Calculated properties

## TiSnS3Se (P3m1, No. 156)
PBE+D3(BJ) results
lattice constant a: 3.575 Å
lattice constant c: 11.61 Å

## Sc2Bi2As3I3 (C2/m, No. 12), 2D sheet, 1 layer
PBE+D3(BJ) results
formation energy: -0.70 eV/atom

## MoAl5 (C2/c, No. 15), point defect Sn(Al) (next to 10 Al and 2 Mo), 1 in 30
DFT (r2SCAN) results
density of states within about 0.4 eV of the Fermi level: 0.269 states/eV per atom

## ordered Zr0.5Ti0.5O2 (Pmma, No. 51), (100) slab, 9.7 Å film
hybrid DFT (HSE06) results
calculated smallest direct gap: 4.250 eV
expt.: bulk Zr0.5Ti0.5O2 (alloy, Pbcn): band gap 3.65 eV (diffuse reflectance at room temperature)

## PaSb2, (100) surface slab, about 9 Å thick
HSEsol results
remark: doubtful: this k-mesh is coarse for a metal
ionization potential: 4.48 eV

## Ag4SeTe (Pc), (010) surface, 8.7 Å film
DFT (r2SCAN) results
electron affinity: 4.19 eV

## In4P3Sb (I-42m)
PBE+D3(BJ) results
formation energy: -0.14 eV/atom

## ScAlO3 (R32, No. 155), point defect Si(Al), 1 in 8
DFT (PBEsol) results
calculated widest gap near the Fermi level: 4.183 eV
calculated gap between filled and empty levels: 0.000 eV

## Ba3BPO3 (P63/mmc, No. 194)
DFT (r2SCAN) results
lattice constant a: 5.515 Å
lattice constant c: 13.62 Å
expt.: a = 5.502, c = 13.506 Å (diffraction)

## orthorhombic CsPbBr3 (Pnma, No. 62), (010) slab, 9.1 Å film
PBE+D3 results
ionization potential: 5.80 eV
expt.: CsPbBr3 (orthorhombic perovskite, Pnma): ionisation energy 5.3 eV (polycrystalline film, measured in air, photoelectron spectroscopy in air)

## Ni2AuAg (C2/m, No. 12), (010) slab, 8.3 Å film
EAM (force field) results
surface energy: 1.31 J/m2

## Ta2NbC3 (Immm, No. 71), neutral point defect Va(Ta), 30-atom cell, from the pure elements
MACE-MPA-0 (machine-learned potential) results
formation energy: 4.15 eV